Computed values

Formula & Space group & Functional & Volume [A^3/atom] & observed \\
\hline
Pt$_{2}$TiO$_{6}$ & P4$_{2}$/mnm & r2SCAN+U & 11 & - \\
Ba$_{2}$NiGe$_{2}$ & P$\bar{1}$ & r2SCAN meta-GGA & 28 & - \\
Mg$_{5}$Zn$_{3}$O$_{8}$ & I4/mmm & r2SCAN meta-GGA & 9 & - \\
KAsF6 & R-3 & r2SCAN meta-GGA & 14 & volume 14.17 Å³/atom (291 K, diffraction) \\